CaCoGe (No. 129); r²SCAN; rigidity modulus: 45 GPa; Young's modulus (Y): 110 GPa
Zr2Nb4Mn7 (R-3m), (01-12) surface, no spin; GGA-PBEsol; γ<sub>surf</sub>: 3.0 J/m^2
Hf<sub>3</sub>Zn<sub>11</sub> (No. 71), (010) surface; r²SCAN; work function φ: 4.2 eV
theta-Al<sub>2</sub>O<sub>3</sub>, NSP calculation; r2SCAN+rVV10; average volume per atom: 9 A^3/atom [measured: Al2O3 (C2/m): volume = 9.37 Å³/atom (diffraction)]